Benchmark for DyPdTl (P-62m)

Volume: calculated: r2SCAN meta-GGA 21.92 Å³/atom; GGA-PBE 22.56 Å³/atom | experiment: 21.39 Å³/atom (diffraction)